| Crystal | Space group | Case | Method | Remark | Workfunction [eV] | measured |
|---|---|---|---|---|---|---|
| tungsten(IV) telluride | Pmn2_1 | 2D sheet, 3 monolayers | PBE+D3(BJ) | - | 4.34 | WTe2 (Pmn21): work function 4.9 eV ((001) face, laser ARPES) |
| ordered Sn0.5Ge0.5Sb2Te4 | Cm | 2D sheet, 2 monolayers | PBE+D3(BJ) | doubtful | 4.95 | - |